Relaxed structures from a DFT study of Ag on Be's site in BeO (P63mc)

They can include metastable forms and reference structures, such as a clean host or a free molecule. Learned potentials proposed many of the starting structures, and made any amorphous part.

A periodic cell (AgBe51O52, charge -3), relaxed in r2SCAN with forces of up to 0.23 eV/Å left:
104
Lattice="6.7271 6.991 0 -2.6908 9.3213 0 4.0363 2.3303 8.741" pbc="T T T"
Be -1.375 8.596 -0.001
Be 1.329 13.177 0
Ag -0.006 1.485 0.071
O 3.993 8.554 1.644
O 1.345 3.897 1.655
O 4.023 3.858 1.66
O 0.003 6.204 1.655
O 2.697 6.219 1.654
O 5.347 6.161 1.665
O -1.331 8.506 1.675
O 1.334 8.546 1.659
O 0.015 10.863 1.651
O 2.711 10.877 1.653
O 5.382 10.899 1.665
O 4.026 13.215 1.654
Be 5.515 7.838 1.778
Be 2.669 3.087 2.179
Be 1.354 5.445 2.17
Be 4.034 5.434 2.19
Be -0.001 7.762 2.185
Be 2.702 7.774 2.18
Be -1.385 10.096 2.192
Be 1.352 10.093 2.174
Be 4.063 10.079 2.186
Be 2.689 12.428 2.178
Be 5.377 12.437 2.177
Be 4.02 14.786 2.183
Be 6.718 10.12 2.27
O 6.713 8.578 2.508
O 2.682 3.099 3.83
O 4.018 5.415 3.841
O 1.361 5.48 3.81
O 0.017 7.743 3.839
O 2.679 7.781 3.831
O 1.384 10.086 3.807
O 4.056 10.105 3.836
O 2.692 12.431 3.824
O 5.368 12.467 3.823
O 4.039 14.773 3.825
O 6.713 10.289 3.947
O 5.509 17.001 3.922
O 5.279 7.721 4.064
Be 6.688 8.531 4.123
Be 2.695 6.238 4.35
Be 2.707 10.857 4.341
Be 4.043 13.24 4.343
Be 1.336 3.939 4.368
Be 4.025 3.879 4.372
Be 5.376 6.23 4.381
Be 1.348 8.539 4.362
Be 4.037 8.535 4.408
Be 0.025 10.837 4.36
Be 5.37 10.92 4.415
Be 6.732 13.206 4.366
Be 5.404 15.522 4.395
O 4.04 3.884 6.011
O 2.679 6.245 5.971
O 5.427 6.198 6.012
O 1.343 8.538 6.01
O 6.76 8.57 6.047
O 2.687 10.842 5.952
O 8.055 10.947 5.958
O 4.078 13.231 5.951
O 6.735 13.216 6.014
O 5.393 15.513 6.038
O 6.763 17.826 5.955
O 4.011 8.56 6.071
O 5.348 10.901 6.054
Be 2.622 3.074 6.463
Be 4.053 5.498 6.52
Be 5.418 7.787 6.52
Be 1.347 10.101 6.531
Be 2.757 12.401 6.48
Be 8.089 12.444 6.54
Be 2.69 7.777 6.579
Be 8.076 7.784 6.561
Be 4.02 10.103 6.595
Be 6.737 10.1 6.556
Be 5.388 12.439 6.575
Be 4.042 14.753 6.553
Be 6.73 14.764 6.561
O 8.915 9.826 7.887
O 4.044 5.835 8.031
O 3.114 12.225 7.959
O 6.724 5.412 8.2
O 8.037 7.67 8.22
O 2.645 7.825 8.218
O 5.422 7.818 8.21
O 4.035 10.047 8.227
O 6.629 10.126 8.213
O 5.48 12.448 8.22
O 8.096 12.444 8.18
O 6.733 14.755 8.212
O 8.065 17.082 8.168
Be 5.38 6.253 8.715
Be 4.044 8.538 8.728
Be 6.745 8.565 8.714
Be 9.424 8.595 8.718
Be 5.349 10.874 8.738
Be 8.071 10.855 8.7
Be 4.072 13.179 8.722
Be 6.777 13.204 8.74
Be 9.438 13.218 8.736
Be 8.059 15.567 8.739

A periodic cell (AgBe111O112, charge -1), relaxed in r2SCAN with forces of up to 0.16 eV/Å left:
224
Lattice="-1.3454 11.6517 -4.3705 -9.4179 6.991 4.3705 9.4179 -2.3303 8.741" pbc="T T T"
O -1.346 8.549 -2.719
O -2.697 10.876 -2.712
O 0.01 10.876 -2.712
O -4.037 13.199 -2.713
Be -1.343 10.112 -2.189
Be -2.707 12.418 -2.094
O 0 3.524 -0.686
O -1.388 5.522 -0.533
O -2.7 7.792 -0.533
O 0.003 7.792 -0.533
O -4.044 10.094 -0.531
O -1.346 10.107 -0.525
O 1.354 10.094 -0.529
O -5.389 12.424 -0.53
O -6.71 14.737 -0.533
O -2.741 12.398 -0.444
Be -1.348 3.953 -0.018
Be -2.707 6.246 0.005
Be 0.001 6.238 -0.008
Be 1.355 8.55 0.001
Be -4.041 8.551 0
Be -1.346 8.556 0
Be -5.381 10.875 0
Be -2.701 10.863 0.03
Be 0.01 10.862 0.03
Be -6.724 13.197 0.002
Be -4.05 13.202 0.029
Be -8.053 15.503 0.004
Ag 0.005 1.556 0.053
O -4.025 8.547 1.649
O -6.692 8.561 1.609
O -8.041 10.898 1.606
O 2.679 10.879 1.649
O -5.38 15.538 1.65
O -4.031 3.881 1.652
O -1.338 3.891 1.659
O 1.342 3.891 1.659
O -5.378 6.211 1.654
O -2.694 6.224 1.659
O 0.003 6.22 1.652
O 2.7 6.221 1.661
O -1.34 8.545 1.654
O 1.35 8.546 1.655
O 4.039 8.548 1.656
O -5.37 10.882 1.651
O -2.689 10.863 1.675
O -0.002 10.863 1.674
O -9.418 13.209 1.653
O -6.719 13.214 1.651
O -4.044 13.213 1.673
O -1.345 13.203 1.66
O -8.066 15.528 1.658
O 0.002 1.553 2.131
Be -2.676 3.101 2.182
Be 2.68 3.097 2.181
Be -4.03 5.435 2.187
Be -1.344 5.44 2.185
Be 1.349 5.44 2.187
Be 4.035 5.428 2.187
Be -5.367 7.77 2.19
Be -2.685 7.772 2.189
Be 0.005 7.768 2.185
Be 2.694 7.77 2.191
Be -6.725 10.1 2.171
Be -4.036 10.097 2.194
Be -1.345 10.094 2.2
Be 1.343 10.098 2.195
Be 4.024 10.104 2.189
Be -8.063 12.441 2.19
Be -5.382 12.43 2.194
Be -2.688 12.43 2.185
Be 0 12.43 2.186
Be -9.417 14.765 2.187
Be -6.72 14.762 2.191
Be -4.04 14.763 2.195
Be -8.069 17.087 2.186
Be 1.365 0.766 2.277
Be 0.002 3.127 2.278
O -7.713 7.561 3.685
O 6.371 9.89 3.683
O 4.05 0.778 3.841
O -2.681 3.102 3.845
O 2.685 3.098 3.845
O 5.382 3.105 3.837
O -6.675 5.355 3.838
O -4.015 5.427 3.836
O -1.344 5.448 3.84
O 1.35 5.445 3.843
O 4.025 5.412 3.839
O 5.335 7.688 3.835
O -5.287 7.764 3.838
O -2.664 7.773 3.84
O 0.005 7.768 3.837
O 2.678 7.761 3.838
O -6.727 10.1 3.824
O -4.03 10.103 3.842
O -1.348 10.097 3.847
O 1.323 10.098 3.842
O 3.944 10.097 3.837
O -5.375 12.43 3.842
O -2.687 12.429 3.84
O 0 12.429 3.84
O -8.026 12.516 3.84
O -6.708 14.78 3.841
O -4.04 14.758 3.836
O 1.399 0.745 3.927
O 0.002 3.166 3.927
Be 0.002 1.552 4.35
Be 4.039 -0.775 4.371
Be 2.708 1.548 4.4
Be 5.388 1.553 4.37
Be -4.026 3.877 4.369
Be -1.349 3.901 4.399
Be 1.354 3.898 4.401
Be 4.029 3.871 4.369
Be -8.013 6.178 4.352
Be -5.362 6.203 4.362
Be -2.682 6.219 4.37
Be 0.003 6.215 4.372
Be 2.691 6.212 4.37
Be 5.367 6.184 4.372
Be -6.667 8.514 4.351
Be -4.003 8.547 4.374
Be -1.333 8.545 4.375
Be 1.343 8.545 4.371
Be 4.024 8.537 4.361
Be 6.674 8.508 4.351
Be 5.326 10.844 4.351
Be -8.07 10.945 4.352
Be -5.387 10.871 4.369
Be -2.692 10.878 4.373
Be -0.008 10.877 4.373
Be 2.659 10.876 4.378
Be -6.704 13.236 4.379
Be -4.032 13.203 4.371
Be -1.344 13.207 4.369
Be -5.372 15.548 4.375
Be -2.688 15.527 4.355
O 6.696 -0.759 5.979
O 2.701 1.558 6.044
O 5.376 1.561 6.021
O -1.354 3.893 6.042
O 1.359 3.893 6.043
O 4.037 3.883 6.02
O 6.72 3.894 6.017
O -5.377 6.213 6.019
O -2.688 6.219 6.021
O 0.003 6.216 6.023
O 2.694 6.214 6.022
O 5.378 6.209 6.024
O -6.723 8.535 6.028
O -4.027 8.548 6.024
O -1.339 8.546 6.023
O 1.346 8.545 6.02
O 4.036 8.545 6.016
O -5.385 10.868 6.021
O -2.693 10.873 6.022
O -0.003 10.875 6.021
O 2.684 10.873 6.028
O -4.039 13.19 6.018
O -1.344 13.192 6.019
O 1.352 13.192 6.018
O -2.692 15.498 5.978
Be 6.729 0.779 6.542
Be 0.002 3.105 6.548
Be 2.696 7.77 6.547
Be -1.344 14.756 6.541
Be 4.04 0.779 6.565
Be 2.699 3.108 6.567
Be 5.382 3.111 6.558
Be 8.064 3.12 6.559
Be -4.035 5.439 6.55
Be -1.343 5.443 6.563
Be 1.348 5.442 6.566
Be 4.039 5.434 6.556
Be 6.725 5.445 6.557
Be -5.377 7.768 6.556
Be -2.688 7.772 6.552
Be 0.004 7.767 6.559
Be 5.381 7.767 6.554
Be -4.038 10.097 6.557
Be -1.346 10.101 6.554
Be 1.342 10.1 6.556
Be 4.037 10.097 6.556
Be -2.69 12.425 6.557
Be 0.003 12.426 6.557
Be 2.697 12.422 6.558
Be -4.038 14.743 6.558
O 4.034 0.779 8.213
O 6.727 0.779 8.195
O 0.001 3.102 8.191
O 2.696 3.106 8.208
O 5.377 3.114 8.21
O -4.035 5.442 8.197
O -1.342 5.443 8.207
O 1.347 5.442 8.21
O 4.039 5.433 8.2
O -2.69 7.773 8.189
O 0.003 7.769 8.204
O 2.697 7.771 8.187
O -1.346 10.102 8.197
O 1.343 10.103 8.199
O -2.69 12.419 8.207
O 0.002 12.419 8.209
O -1.342 14.756 8.194
Be 2.693 1.554 8.742
Be 5.388 1.553 8.739
Be 1.345 3.876 8.728
Be 4.034 3.884 8.745
Be -2.696 6.224 8.727
Be 2.701 6.221 8.728
Be -1.351 8.551 8.727
Be 1.357 8.55 8.725
Be -2.69 10.874 8.74
Be -0.003 10.872 8.742
Be -1.344 13.209 8.737
Be 0.002 6.217 8.762
O -1.374 8.568 10.349
O 1.35 3.847 10.351
O 0.002 6.216 10.41
Be 2.696 3.092 10.931
Be -1.403 5.403 10.893
Be 1.407 5.403 10.895
Be 0.002 7.839 10.894

A periodic cell (AgBe111O112, charge +1), relaxed in r2SCAN with forces of up to 0.24 eV/Å left:
224
Lattice="-1.3454 11.6517 -4.3705 -9.4179 6.991 4.3705 9.4179 -2.3303 8.741" pbc="T T T"
O -1.347 8.544 -2.723
O -2.701 10.859 -2.714
O 0.009 10.859 -2.714
O -4.055 13.204 -2.713
Be -1.346 10.09 -2.18
Be -2.744 12.397 -2.158
O 0 3.558 -0.578
O -1.392 5.532 -0.534
O -2.704 7.796 -0.536
O 0.001 7.796 -0.534
O -4.043 10.102 -0.534
O -1.347 10.106 -0.534
O 1.349 10.103 -0.535
O -5.381 12.42 -0.535
O -2.698 12.425 -0.53
O -6.709 14.733 -0.538
Ag 0 1.549 -0.212
Be -1.401 4.006 0.019
Be -2.72 6.26 0.005
Be 0 6.256 -0.002
Be -4.039 8.556 -0.001
Be -1.348 8.557 0
Be 1.352 8.556 0.001
Be -5.378 10.876 0.001
Be -2.693 10.87 0.005
Be 0 10.87 0.003
Be -6.718 13.197 -0.002
Be -4.042 13.205 0.004
Be -1.346 13.2 0.003
Be -8.047 15.487 0.005
Be -5.375 15.527 -0.002
Be -9.34 17.757 0.018
O -4.037 3.884 1.648
O -6.705 8.55 1.631
O -4.024 8.552 1.646
O -8.056 10.893 1.633
O -2.692 10.878 1.649
O -0.006 10.877 1.647
O 2.676 10.88 1.643
O -6.713 13.213 1.645
O -4.034 13.206 1.65
O -1.346 13.206 1.645
O -5.375 15.537 1.648
O -1.354 3.9 1.659
O 1.354 3.898 1.66
O -5.379 6.212 1.654
O -2.695 6.226 1.658
O 0.001 6.222 1.653
O 2.699 6.222 1.658
O 1.346 8.549 1.652
O 4.037 8.547 1.654
O -1.342 8.551 1.65
O -5.379 10.877 1.652
O -9.418 13.208 1.655
O -8.065 15.524 1.657
O -0.001 1.554 1.76
Be 1.398 0.745 2.212
Be -2.699 3.109 2.189
Be 2.7 3.108 2.19
Be 0 3.167 2.212
Be -4.03 5.436 2.186
Be 4.035 5.429 2.184
Be -1.348 5.459 2.192
Be 1.351 5.457 2.192
Be -5.34 7.766 2.185
Be -2.681 7.777 2.187
Be 0.001 7.777 2.184
Be 2.687 7.771 2.187
Be -6.718 10.103 2.183
Be -4.031 10.102 2.186
Be -1.348 10.102 2.184
Be 1.333 10.102 2.182
Be 3.994 10.098 2.185
Be -5.377 12.43 2.186
Be -2.691 12.428 2.183
Be -0.003 12.426 2.183
Be -8.052 12.467 2.186
Be -9.417 14.765 2.189
Be -6.716 14.763 2.188
Be -4.04 14.754 2.183
Be -8.056 17.075 2.191
O 1.351 0.773 3.84
O 4.041 0.777 3.836
O -2.685 3.102 3.836
O 0 3.11 3.842
O 2.687 3.098 3.837
O 5.379 3.103 3.835
O -6.669 5.349 3.833
O -4.012 5.424 3.834
O -1.336 5.439 3.845
O 1.341 5.435 3.845
O 4.02 5.408 3.834
O -7.683 7.542 3.79
O 5.325 7.679 3.832
O -5.276 7.762 3.834
O -2.66 7.769 3.837
O 0.002 7.765 3.842
O 2.671 7.757 3.836
O 6.337 9.873 3.791
O -6.731 10.096 3.836
O -4.028 10.104 3.836
O -1.35 10.101 3.834
O 1.313 10.099 3.833
O 3.931 10.094 3.833
O -5.372 12.434 3.835
O -2.687 12.431 3.832
O -0.005 12.43 3.832
O -8.025 12.523 3.836
O -6.708 14.787 3.838
O -4.032 14.761 3.832
Be 4.034 -0.773 4.368
Be 2.696 1.552 4.376
Be 5.379 1.557 4.371
Be -1.35 3.882 4.368
Be 1.351 3.879 4.368
Be 4.031 3.869 4.372
Be -5.348 6.194 4.365
Be -2.683 6.217 4.363
Be 0.003 6.217 4.364
Be 2.691 6.207 4.363
Be 5.359 6.165 4.373
Be 6.649 8.436 4.388
Be -6.596 8.53 4.388
Be 1.34 8.548 4.362
Be 4.006 8.527 4.364
Be -3.984 8.551 4.373
Be -1.336 8.551 4.363
Be -5.369 10.882 4.368
Be -2.688 10.88 4.368
Be -0.015 10.877 4.369
Be 2.637 10.879 4.373
Be 5.25 10.861 4.389
Be -8.018 10.997 4.39
Be -6.696 13.249 4.376
Be -4.03 13.202 4.365
Be -1.345 13.199 4.368
Be 1.339 13.202 4.366
Be -5.373 15.548 4.37
Be -2.688 15.514 4.362
O 6.704 -0.771 6.002
O 2.687 1.552 6.021
O 5.378 1.554 6.023
O -1.346 3.882 6.018
O 1.347 3.879 6.018
O 4.031 3.878 6.022
O 6.715 3.892 6.015
O -5.374 6.211 6.018
O -2.688 6.216 6.018
O 2.692 6.21 6.018
O 5.372 6.203 6.024
O -6.709 8.542 6.027
O -4.021 8.547 6.025
O -1.342 8.55 6.02
O 1.344 8.547 6.019
O 4.03 8.54 6.016
O -5.381 10.87 6.016
O -2.69 10.874 6.019
O -0.005 10.874 6.02
O 2.678 10.872 6.023
O -4.038 13.191 6.012
O -1.345 13.201 6.021
O 1.347 13.19 6.013
O -2.697 15.513 6
O 0.002 6.215 6.051
Be 0 3.1 6.549
Be -1.373 5.421 6.516
Be 1.374 5.418 6.517
Be 0.001 7.803 6.517
Be 2.691 7.767 6.549
Be 4.03 0.778 6.554
Be 6.719 0.782 6.553
Be 2.695 3.098 6.555
Be 5.376 3.109 6.556
Be 8.053 3.146 6.557
Be -4.035 5.435 6.552
Be 4.037 5.428 6.557
Be 6.721 5.443 6.556
Be -5.359 7.763 6.561
Be -2.687 7.772 6.553
Be 5.365 7.753 6.561
Be -4.033 10.099 6.555
Be -1.348 10.107 6.554
Be 1.339 10.104 6.556
Be 4.015 10.09 6.561
Be -2.691 12.423 6.553
Be 0 12.422 6.555
Be 2.693 12.42 6.555
Be -4.058 14.723 6.554
Be -1.345 14.748 6.552
O 4.026 0.781 8.204
O 6.73 0.775 8.207
O 0 3.104 8.197
O 2.687 3.107 8.203
O 5.372 3.113 8.209
O -4.03 5.445 8.202
O -1.342 5.439 8.21
O 1.342 5.438 8.21
O 4.032 5.437 8.206
O -2.689 7.77 8.202
O 0.001 7.765 8.211
O 2.691 7.767 8.2
O -1.346 10.095 8.204
O 1.345 10.094 8.205
O -2.692 12.418 8.204
O 0.003 12.416 8.208
O -1.345 14.761 8.205
Be 0 6.215 8.359
Be 5.367 1.56 8.739
Be 1.344 3.861 8.733
Be 4.03 3.884 8.741
Be -2.707 6.229 8.734
Be 2.708 6.225 8.735
Be -1.363 8.555 8.736
Be 1.364 8.554 8.736
Be -2.695 10.872 8.738
Be -0.001 10.87 8.742
Be -1.345 13.189 8.739
O 1.353 3.86 10.371
O -1.361 8.563 10.375
Be 2.714 3.071 10.926
Be -1.489 5.354 10.94
Be 1.489 5.354 10.939
O 0 6.214 10.883
Be 0 7.934 10.941

A periodic cell (AgBe111O112, charge -3), relaxed in r2SCAN with forces of up to 0.17 eV/Å left:
224
Lattice="-1.3454 11.6517 -4.3705 -9.4179 6.991 4.3705 9.4179 -2.3303 8.741" pbc="T T T"
O -1.347 8.54 -2.715
O 0.034 10.81 -2.684
O -2.699 10.865 -2.697
O -4.046 13.201 -2.71
Be -1.324 10.118 -2.173
Be -2.716 12.409 -2.086
O -0.042 3.521 -0.719
O -1.399 5.526 -0.526
O -2.704 7.79 -0.529
O -0.001 7.783 -0.522
O -4.059 10.072 -0.526
O -1.352 10.098 -0.509
O 1.366 10.077 -0.508
O -5.406 12.421 -0.528
O -6.704 14.718 -0.526
O -2.82 12.345 -0.415
Ag 0.115 1.492 0.007
Be -1.355 3.944 -0.014
Be -2.714 6.249 0.014
Be 0.001 6.225 -0.002
Be -4.051 8.542 0.017
Be 1.354 8.547 0.008
Be -1.349 8.557 0.008
Be -2.711 10.847 0.049
Be -5.379 10.875 0.001
Be 0.015 10.883 0.032
Be 2.688 10.876 0.008
Be -6.728 13.191 0.009
Be -4.059 13.192 0.046
Be -8.051 15.498 0.023
Be -5.373 15.525 0.002
O -6.672 8.608 1.529
O -8.045 10.897 1.596
O -5.363 10.889 1.648
O -4.035 3.882 1.66
O -1.346 3.899 1.66
O 1.35 3.903 1.679
O -5.387 6.212 1.657
O -2.701 6.223 1.664
O 0.001 6.218 1.659
O 2.702 6.222 1.666
O -4.029 8.545 1.657
O -1.342 8.535 1.662
O 1.352 8.536 1.665
O 4.039 8.55 1.662
O -2.688 10.85 1.693
O -0.003 10.835 1.705
O 2.679 10.878 1.662
O -9.422 13.199 1.66
O -6.723 13.201 1.66
O -4.056 13.216 1.687
O -1.363 13.205 1.702
O -8.062 15.5 1.679
O -5.383 15.533 1.656
Be 1.251 0.836 1.768
Be -0.02 12.437 2.14
Be -2.675 3.099 2.192
Be 2.684 3.081 2.202
Be -4.046 5.44 2.2
Be -1.351 5.443 2.193
Be 1.353 5.438 2.194
Be 4.038 5.427 2.19
Be -2.698 7.774 2.202
Be 0.001 7.766 2.189
Be 2.697 7.769 2.195
Be -6.72 10.1 2.158
Be -4.036 10.088 2.205
Be -1.344 10.089 2.209
Be 1.338 10.097 2.202
Be 4.025 10.109 2.196
Be -8.067 12.426 2.207
Be -5.381 12.426 2.204
Be -2.675 12.436 2.174
Be -9.417 14.761 2.195
Be -6.723 14.751 2.199
Be -4.045 14.76 2.2
Be -8.066 17.086 2.2
Be 0.004 3.134 2.277
Be -5.415 7.766 2.252
O -0.034 1.568 2.415
O -7.452 7.408 3.405
O 6.366 9.932 3.663
O 5.382 3.107 3.844
O -4.005 5.415 3.843
O 4.032 5.421 3.841
O -1.348 5.464 3.845
O 1.361 5.468 3.85
O 5.349 7.706 3.841
O -2.643 7.777 3.848
O 0.012 7.774 3.842
O 2.689 7.77 3.843
O -6.718 10.119 3.799
O 3.946 10.105 3.843
O 0.001 12.427 3.844
O -8.038 12.496 3.85
O -4.044 14.756 3.843
O 4.068 0.768 3.861
O -2.677 3.097 3.851
O 2.691 3.108 3.863
O -6.651 5.303 3.864
O -5.217 7.75 3.859
O -4.028 10.104 3.852
O -1.349 10.098 3.86
O 1.327 10.098 3.853
O -5.379 12.427 3.851
O -2.699 12.423 3.851
O -6.709 14.768 3.852
O 0.007 3.254 3.953
O 1.423 0.728 4.059
Be 0.037 1.527 4.062
Be 2.69 1.529 4.399
Be 5.383 1.551 4.375
Be -1.347 3.91 4.409
Be 1.36 3.909 4.412
Be 4.029 3.872 4.375
Be -5.38 6.216 4.364
Be -2.69 6.225 4.371
Be 0.005 6.219 4.371
Be 2.7 6.22 4.371
Be 5.378 6.199 4.372
Be -8.095 6.314 4.351
Be -6.925 8.543 4.38
Be -4.005 8.542 4.392
Be -1.329 8.548 4.379
Be 1.349 8.55 4.372
Be 4.043 8.546 4.363
Be 6.734 8.567 4.363
Be -8.098 10.853 4.367
Be -5.393 10.854 4.372
Be -2.698 10.879 4.377
Be -0.009 10.886 4.371
Be 2.66 10.881 4.383
Be 5.334 10.859 4.359
Be -6.716 13.216 4.383
Be -4.036 13.198 4.375
Be -1.347 13.2 4.353
Be 1.339 13.207 4.38
Be -5.374 15.543 4.381
Be -2.688 15.523 4.35
O 6.69 -0.751 5.972
O 5.377 1.564 6.029
O -1.37 3.901 6.048
O 4.043 3.887 6.023
O 6.719 3.893 6.022
O -5.368 6.204 6.038
O -2.689 6.219 6.026
O 0.001 6.218 6.02
O 2.7 6.22 6.019
O 5.382 6.208 6.022
O -1.332 8.546 6.027
O 1.348 8.547 6.018
O 4.042 8.548 6.016
O -4.004 8.552 6.044
O -5.38 10.875 6.029
O -2.692 10.872 6.03
O -0.002 10.872 6.026
O 2.682 10.873 6.031
O -4.038 13.196 6.025
O -1.351 13.181 6.014
O 1.347 13.193 6.026
O -2.698 15.503 5.972
O 2.719 1.568 6.07
O 1.365 3.896 6.052
O -6.652 8.55 6.071
Be 6.724 0.783 6.544
Be -0.009 3.079 6.525
Be 2.701 7.778 6.539
Be -1.345 14.751 6.524
Be 4.033 0.783 6.573
Be 2.703 3.103 6.567
Be 5.38 3.112 6.564
Be 8.062 3.114 6.567
Be -4.042 5.437 6.554
Be -1.349 5.441 6.562
Be 1.35 5.44 6.557
Be 4.046 5.432 6.551
Be 6.729 5.447 6.56
Be -5.376 7.763 6.567
Be -2.687 7.772 6.555
Be 0.006 7.768 6.554
Be 5.389 7.763 6.561
Be -4.04 10.092 6.561
Be -1.346 10.103 6.554
Be 1.342 10.104 6.557
Be 4.035 10.101 6.562
Be -2.689 12.425 6.557
Be 0.004 12.432 6.56
Be 2.687 12.43 6.567
Be -4.03 14.752 6.569
O 4.034 0.78 8.224
O 6.716 0.788 8.198
O -0.015 3.098 8.176
O 2.702 3.103 8.199
O 5.371 3.115 8.215
O -4.032 5.434 8.206
O -1.347 5.443 8.202
O 1.346 5.443 8.188
O 4.042 5.426 8.185
O -2.687 7.772 8.192
O 0.001 7.773 8.194
O 2.695 7.786 8.165
O -1.35 10.103 8.199
O 1.335 10.101 8.2
O -2.69 12.418 8.209
O -0.001 12.408 8.215
O -1.35 14.738 8.169
Be 5.381 1.557 8.749
Be 1.335 3.853 8.688
Be -2.699 6.223 8.725
Be 0.001 6.216 8.74
Be 2.712 6.234 8.691
Be 1.355 8.55 8.72
Be -1.356 8.551 8.722
Be -2.694 10.877 8.744
Be -0.006 10.871 8.748
Be -1.335 13.218 8.738
Be 4.024 3.885 8.758
O 1.317 3.805 10.27
O -1.384 8.568 10.337
O -0.002 6.217 10.37
Be 1.436 5.385 10.779
Be -1.398 5.412 10.881
Be -0.003 7.831 10.879
Be 2.672 3.132 10.98
